{"formula": "AgAuTe4", "sg": "P2/c", "xc": "BEEF-vdW", "isotropic shear modulus [GPa]": 15.3, "isotropic Young's modulus [GPa]": 38.4, "isotropic Poisson's ratio": 0.256, "elastic constant C11 [GPa]": 48.2, "elastic constant C12 [GPa]": 19.4, "elastic constant C13 [GPa]": 18.6}
{"formula": "LiGdF₄ (lithium gadolinium tetrafluoride)", "sg": "I4₁/a", "xc": "r²SCAN", "isotropic shear modulus [GPa]": 31.7, "isotropic Young's modulus [GPa]": 84.9, "isotropic Poisson's ratio": 0.338, "elastic constant C11 [GPa]": 121, "elastic constant C12 [GPa]": 60.5, "elastic constant C13 [GPa]": 66.9}
{"formula": "B4 zinc monoxide", "experiment": "shear modulus 44.2 GPa, Young's modulus 123.5 GPa (ceramic, pore-free), Poisson's ratio 0.351 (ceramic, 298 K, 0.5% porosity), C11 210 GPa (single crystal), C12 121.1 GPa (zincite, single crystal, 298 K), C13 105.1 GPa (zincite, single crystal, 298 K)", "xc": "HSE06+D3", "isotropic shear modulus [GPa]": 44.3, "isotropic Young's modulus [GPa]": 121, "isotropic Poisson's ratio": 0.368, "elastic constant C11 [GPa]": 217, "elastic constant C12 [GPa]": 131, "elastic constant C13 [GPa]": 114}
{"formula": "DyVO₄ (dysprosium orthovanadate)", "sg": "I4₁/amd", "experiment": "C11 242 GPa (tetragonal I4_1/amd, 298 K, Brillouin scattering), C12 50 GPa", "xc": "optB86b-vdW", "isotropic shear modulus [GPa]": 51.4, "isotropic Young's modulus [GPa]": 137, "isotropic Poisson's ratio": 0.336, "elastic constant C11 [GPa]": 257, "elastic constant C12 [GPa]": 50.4, "elastic constant C13 [GPa]": 86.4}
{"formula": "rock salt silver monochloride", "experiment": "shear modulus 8.1 GPa (rocksalt), Young's modulus 20 GPa, Poisson's ratio 0.414 (isotropic average of measured elastic constants), C11 59.6 GPa (single crystal), C12 36.1 GPa (single crystal)", "xc": "revPBE", "isotropic shear modulus [GPa]": 5.01, "isotropic Young's modulus [GPa]": 14.3, "isotropic Poisson's ratio": 0.427, "elastic constant C11 [GPa]": 36.7, "elastic constant C12 [GPa]": 30.5, "elastic constant C13 [GPa]": 30.5}
{"formula": "hexagonal close-packed zirconium", "experiment": "shear modulus 36 GPa (hcp, polycrystal, commercially pure grade 702, may contain Hf), Young's modulus 96 GPa (hcp), Poisson's ratio 0.35 (α (hcp), 298 K), C11 143.68 GPa (hcp, single crystal, 298 K), C12 74 GPa (hexagonal, single crystal, 298 K), C13 65.3 GPa (single crystal, 298 K)", "xc": "optB88-vdW", "isotropic shear modulus [GPa]": 31.7, "isotropic Young's modulus [GPa]": 85.7, "isotropic Poisson's ratio": 0.352, "elastic constant C11 [GPa]": 144, "elastic constant C12 [GPa]": 67.4, "elastic constant C13 [GPa]": 71.0}
{"formula": "A15 trivanadium silicide", "experiment": "Young's modulus 213 GPa (ultrasonic), Poisson's ratio 0.298, C11 233.6 GPa (A15, single crystal, 77 K), C12 151 GPa (A15, single crystal, 77 K)", "xc": "revPBE+D3", "isotropic shear modulus [GPa]": 68.3, "isotropic Young's modulus [GPa]": 186, "isotropic Poisson's ratio": 0.360, "elastic constant C11 [GPa]": 290, "elastic constant C12 [GPa]": 188, "elastic constant C13 [GPa]": 188}
{"formula": "CaB3O3(OH)5·4H2O", "sg": "P21/c", "xc": "rVV10", "isotropic shear modulus [GPa]": 15.8, "isotropic Young's modulus [GPa]": 41.5, "isotropic Poisson's ratio": 0.312, "elastic constant C11 [GPa]": 65.5, "elastic constant C12 [GPa]": 23.5, "elastic constant C13 [GPa]": 22.3}